Calculated properties

trigonal SrLaPt2P2 [P-3m1] | DFT (LDA) | electronic DOS in a window of about ±0.2 eV centered on the Fermi energy: 0.223 states/eV per atom
tetragonal Mn4AlC [I422] | SevenNet-l3i5 (machine-learned potential) | cell volume per atom: 10.4 Å³ per atom
Zr3Mo [Immm] | EAM (force field) (remark: without LO-TO splitting) | highest-frequency Γ mode without LO–TO splitting: 230 cm-1
tetragonal ZrCr5Ga2 [P-4m2] | DFT-PBEsol (remark: without LO-TO splitting) | highest-frequency Γ mode without LO–TO splitting: 330 cm-1
tetragonal Sn2TiO4 [P4_2/mbc] | RS-DDH | calculated minimum direct band gap: 2.134 eV [lab value: band gap 1.5 eV (powder, surface photovoltage spectroscopy)]
orthorhombic Zr3NiN [Cmcm] | optPBE-vdW | cell volume per atom: 16.4 Å³ per atom
Ca3Sb2S4Te2 [R-3m], -0.75% biaxial strain in the (0001) plane | HSE06+D3(BJ) | frequency of the lowest Γ-point optical mode (negative values denote imaginary frequencies): 30.01 cm-1
monoclinic ZrSeS [Cm] | r²SCAN+D3(BJ) | highest Γ-point phonon frequency of the simulation cell: 326.8 cm-1 | mixing enthalpy with respect to P63mc ZrS2 and P63mc ZrSe2: 3.988 meV/atom
hexagonal RbZnAs [P-6m2] | MACE-MPA-0 (machine-learned potential) (remark: without LO-TO splitting) | highest-frequency Γ mode without LO–TO splitting: 201 cm-1
orthorhombic ordered Sc0.4Al0.6N [Imm2] | DFT-PBEsol (remark: doubtful) | hole effective mass (harmonic mean over directions): 4.145 mₑ
tetragonal HfCo3Al2 [P4/mmm] | DFT-r2SCAN | electronic DOS in a window of about ±0.2 eV centered on the Fermi energy: 0.484 states/eV per atom
tetragonal BaRuIrAs2 [I-4m2] | DFT-PBEsol (remark: without LO-TO splitting) | highest-frequency Γ mode without LO–TO splitting: 264 cm-1
tetragonal Li2CdBr4 [P-42m] | r²SCAN+D3(BJ)-ATM | cell volume per atom: 28.2 Å³ per atom
orthorhombic Sr2CdSb2 [Cmc2_1], fixed Sr2MgSb2 cell | DFT-HSE06 | calculated minimum direct band gap: 1.232 eV
tetragonal Li2AlF5 [P4/mmm] | DFT-PBEsol (remark: doubtful) | hole effective mass (harmonic mean over directions): 2.699 mₑ
tetragonal FePb2 [P4_2/mnm] | DFT-r2SCAN (remark: not the ground state) | mass density: 9.784 g/cm^3 | average nearest-neighbor distance: 2.654 Å | lattice parameter a: 6.684 Å | cell length c: 3.573 Å | mean distance d_avg of the 3 nearest atoms from the Pb site: 2.709 Å
trigonal Cs2LiInCl6 [P-3m1], uniaxial strain ∥ [1-100]: +0.75% | DFT-PBEsol | calculated E_gap: 3.58 eV
hexagonal dilithium telluride [P6_3/mmc] | PET-OMAD-S (machine-learned potential) | cell volume per atom: 22.4 Å³ per atom [lab value: Li2Te (Fm-3m): volume 22.93 Å³/atom (diffraction)]
PdNi2InSb [P3m1], at 7.5 GPa | MACE-MPA-0 (machine-learned potential) | frequency of the lowest Γ-point optical mode (negative values denote imaginary frequencies): 80.35 cm-1
trigonal Lu3Sb2S [P-3m1] | DFT-r2SCAN | electronic DOS in a window of about ±0.2 eV centered on the Fermi energy: 0.244 states/eV per atom | Drude ħω_p (rms average over x, y and z): 3.534 eV | ab-plane unscreened plasma frequency: 3.949 eV | ωp ∥ c: 2.507 eV | direction-averaged ρλ: 27.75 10⁻¹⁶ Ω m² | ab-plane ρ × λ: 22.32 10⁻¹⁶ Ω m²
VTaC2 [P4mm] | DFT-PBEsol | frequency of the lowest Γ-point optical mode (negative values denote imaginary frequencies): 82.60 cm-1
Mg2ZnCdS4 [I-4] | PBEsol+D3(BJ) | calculated minimum direct band gap: 2.294 eV
triclinic K2Ag2Cd2Se3S [P1] | DFT-HSE06 (remark: doubtful: it includes the strain energy of another functional's geometry) | mixing enthalpy with respect to P2/c KAgCdSe2 and P2/c KAgCdS2: 1.045 meV/atom
monoclinic AgAu3C4N4S4 [Pm] | DFT-r2SCAN | formation energy: 0.34 eV atom⁻¹